First-principles data

| formula | space group | case | method | remark | result | experimental value |
|---|---|---|---|---|---|---|
| trigonal ordered Cd₀.₅Zn₀.₅Te | #156 | - | PBE | - | crystal density 5.470 g cm⁻³; average nearest-neighbor distance ⟨d_NN⟩ 2.749 Å; lattice parameter along the a axis 4.510 Å; lattice parameter c 29.85 Å; avg. NN distance at the Zn site (4 neighbors) 2.723 Å | - |
| orthorhombic SnGeSi₂O₈ | #35 | - | r²SCAN | - | computed minimum direct band gap 2.801 eV | - |
| CoCuC2 | Amm2 | at 4.5 GPa | PBE | doubtful: the run may have ended in a false, metastable or unconverged electronic or spin state | electronic density of states near the Fermi level (within about 0.2 eV) 0.569 states/eV per atom; Fermi velocity averaged over the Fermi surface 2.940 10⁵ m/s | - |
| orthorhombic ordered Sn₀.₁₂₅Si₀.₃₇₅Ge₀.₅ | #38 | -3% biaxial strain in the (001) plane | CHGNet 0.3.0 (machine-learned potential) | without LO-TO splitting | highest Γ-point phonon frequency 290 cm⁻¹ | - |
| tetragonal Zn₂Ni₃Pd₃N₂ | #99 | - | r²SCAN | - | computed band gap 0.00 eV | - |
| orthorhombic Co₇Ru | #35 | - | PBEsol | doubtful: it includes the strain energy of another functional's geometry | formation energy from the elements 0.08 eV atom⁻¹ | - |
| rock-salt AgCl | Fm-3m | -1% biaxial strain in the (111) plane | PBE | - | cell volume per atom 21.9 Å3/atom | unstrained AgCl (Fm-3m): volume = 21.33 Å³/atom (diffraction) |
| IrPtSi2 | Pmn21 | - | WC | - | electronic density of states near the Fermi level (within about 0.2 eV) 0.133 states/eV per atom | - |
| tetragonal Al₂LuLaO₆ | #121 | - | r²SCAN | - | formation energy from the elements -3.56 eV atom⁻¹ | - |
| orthorhombic NiCo₄Si₁₀ | #71 | - | PET-OMat-S (machine-learned potential) | - | lowest zone-center optical phonon frequency (negative if imaginary) 101.1 cm⁻¹ | - |
| monoclinic NbTaO₅ | #10 | +2.25% shear strain between [010] and [100] | HSE06@PBE | doubtful: the cells may differ in a second way, such as a distortion that only some of them made, so their differences needn't come from the stated change | computed band gap 3.85 eV | - |
| monoclinic ordered Ta₀.₅Nb₀.₅N | #12 | - | PBE | - | cell volume per atom 10.7 Å3/atom | - |